Calculated properties

rock-salt silver chloride; r²SCAN0; elastic stiffness c33: 68.4 GPa; elastic stiffness c44: 7.0 GPa; elastic stiffness c66: 7.0 GPa [observed: C44 6.25 GPa (NaCl structure, single crystal, 298 K)]
δ-hafnium nitride; r²SCAN; longitudinal acoustic velocity (v$_L$): 6.11 km/s; shear wave velocity: 3.48 km/s; θ$_D$: 504 K [observed: Debye temperature 291 K (NaCl type, 298 K, diffraction, X-ray Debye-Waller factors)]
YbAgGe (P-62m); HSE06, corrected for spin-orbit coupling; formation energy from the elements: -0.43 eV/atom
trippkeite (copper(II) metaarsenite); B3LYP; elastic stiffness c33: 152 GPa; elastic stiffness c44: 11.7 GPa; elastic stiffness c66: 8.9 GPa
α-calcium tetraborate; r²SCAN0; computed band gap: 8.73 eV
aluminum antimonide; LDA (remark: without LO-TO splitting); maximum zone-center phonon frequency (no LO-TO splitting): 316 cm-1 [observed: highest zone-centre phonon 319 cm⁻¹ (infrared reststrahlen reflectivity)]
monazite-type lead chromate; GGA-PBEsol; formation energy from the elements: -1.70 eV/atom [observed: formation enthalpy -217.7 kcal/mol (298 K)]
rock-salt NaCl (Fm-3m); r²SCAN+rVV10; bulk modulus B: 30 GPa [observed: bulk modulus 24 GPa (300 K)]
chalcopyrite copper aluminum diselenide; HSE; formation energy from the elements: -0.81 eV/atom
trinickel tetrasulfide (Fd-3m); r²SCAN+D4; Ni spin moment: 0.37 μ_B
cubic BaSnO3 (Pm-3m); B3LYP; bulk modulus B: 146 GPa [observed: bulk modulus 178 GPa (cubic perovskite, powder, high-pressure x-ray diffraction)]
cerium dialuminide (Fd-3m); rVV10; volume per atom: 21.1 A^3/atom [observed: volume 21.74 Å³/atom (diffraction)]
Rb$_2$Cu$_2$TiS$_4$ (P4$_2$/mcm); B3LYP; computed minimum direct band gap: 3.37 eV
perovskite potassium copper fluoride (I4/mcm); optB86b-vdW; volume per atom: 13.3 A^3/atom [observed: volume 13.49 Å³/atom (diffraction)]
Co$_3$Sn$_2$S$_2$ (R-3m); HSE06, corrected for spin-orbit coupling; formation energy from the elements: -0.29 eV/atom
cubic barium fluoride (Fm-3m), on the r2SCAN structure; G0W0 from r²SCAN; computed band gap: 10.45 eV [observed: band gap 11.0 eV (cubic fluorite)]
low-temperature germanium disulfide (Fdd2); optB86b-vdW; lattice constant a: 11.814 Å; unit cell dimension b: 22.589 Å; c-axis length: 6.845 Å [observed: a = 11.66, b = 22.34, c = 6.86 Å (diffraction, on the paper's own axes)]
thio-LISICON Li$_4$GeS$_4$, on the r2SCAN structure; DD-RSH-CAM with spin-orbit coupling; computed minimum direct band gap: 4.78 eV [observed: band gap 4.13 eV (orthorhombic)]
rock-salt tantalum carbide (Fm-3m); optB88-vdW; lattice constant a: 4.479 Å [observed: a = 4.454 Å (NaCl type, powder, 300 K, X-ray diffraction)]
PrLuSe$_3$ (Cmcm); BLYP; lattice constant a: 4.115 Å; unit cell dimension b: 13.455 Å; c-axis length: 10.151 Å [observed: a = 4.005, b = 12.996, c = 9.865 Å (193 K, diffraction, on the paper's own axes)]
lithium triniobate (P2$_1$/c); PBE0 (remark: of the electrons alone, at long wavelengths); refractive index: 2.17; birefringence: 0.0943
Heusler Co$_2$FeGa; GGA-PBE; net magnetic moment μ: 1.25 μ_B/atom [observed: saturation moment per atom 1.26 μB]
ruthenium dioxide (P4$_2$/mnm); HSE06+D3 (remark: the highest of several in any direction); Γ-point LO phonon wavenumber: 810 cm-1
NaSi3BO8 (P-1); HSEsol; aggregate shear modulus: 49.6 GPa; polycrystalline elastic modulus E: 121 GPa; effective isotropic Poisson ratio: 0.226; elastic stiffness c11: 228 GPa; elastic stiffness c12: 11.5 GPa; elastic stiffness c13: 50.0 GPa
FeB-type HfSi (Pnma); PBE+D3; formation energy from the elements: -0.91 eV/atom [observed: formation enthalpy -34 kcal/mol (298 K, listed as formation energy)]
TlCl (Pm-3m); vdW-DF3-opt2; lattice constant a: 3.808 Å [observed: a = 3.84 Å (CsCl type, 298 K)]
paraelectric antimony sulfoiodide; vdW-DF2; formation energy from the elements: -0.35 eV/atom [observed: SbSI (phase not stated): formation enthalpy -25.4 kcal/mol (vapour pressure measurement)]
MoSi2-type OsAl$_2$; B3LYP; volume per atom: 14.1 A^3/atom
titanium aluminum carbide 312 MAX phase; r²SCAN; bulk modulus B: 167 GPa [observed: bulk modulus 165 GPa (sound velocities)]
CrSi (P213); LDA; volume per atom: 11.5 A^3/atom [observed: volume 12.33 Å³/atom (diffraction)]
delafossite palladium cobaltate; PBE+U; aggregate shear modulus: 89.7 GPa; polycrystalline elastic modulus E: 234 GPa; effective isotropic Poisson ratio: 0.307; elastic stiffness c11: 308 GPa; elastic stiffness c12: 112 GPa; elastic stiffness c13: 124 GPa
sulvanite (Cu$_3$VS$_4$); GGA-PBEsol (remark: the highest of several); Γ-point LO phonon wavenumber: 457 cm-1